formula	symmetry	experimental value	method	remark	formation energy [eV/atom]
orthorhombic NaTaO3	Pnma, orthorhombic	formation enthalpy -1378 kJ/mol (orthorhombic perovskite, powder, 298 K, oxide melt solution calorimetry with thermochemical cycle)	r2SCAN	doubtful: it includes the strain energy of another functional's geometry	-2.93